First-principles data

CoCu6Al7 (P2/m) (+0.75% biaxial strain in the (001) plane) was studied in r2SCAN meta-GGA, where its cell volume per atom equals 12.7 Å³/atom.
cubic pyrochlore calcium pyrotantalate (-1% biaxial strain parallel to (001)) was studied in HSE06 hybrid DFT, where its cell volume per atom equals 12.8 Å³/atom. Experimentally, unstrained Ca2Ta2O7 (Fd-3m) has a volume of 12.67 Å³/atom (diffraction).
calcium yttrium telluride (Ca₂YTe₃) (P3̄m1) was studied in DFT-LDA, where its cell volume per atom equals 28.9 Å³/atom.
Within PET-MAD-S 1.6+D3(BJ) (machine-learned potential), indium gallium selenide (In₃GaSe₄) (R3m) (+1% biaxial strain parallel to (0001)) is found to have a cell volume per atom of 28.4 Å³/atom.
Within r²SCAN+rVV10, niobium platinum selenide (NbPt₄Se₁₀) (C2/m) is found to have a cell volume per atom of 22.2 Å³/atom.
Ta4VMn5 (P4/mmm) (-1% biaxial strain in the (001) plane) was studied in PET-OMat-S (machine-learned potential), where its cell volume per atom equals 13.7 Å³/atom.
intermetallic NiCuAl₂ (Imm2) was studied in EAM (force field) (remark: doubtful: it relaxed to a cell whose proportions differ from the given one's by over 8%), where its cell volume per atom equals 14.1 Å³/atom.
Within TM, Hg₃S₂Se (P6₃mc) (pressurized to 2 GPa) is found to have a cell volume per atom of 26.1 Å³/atom.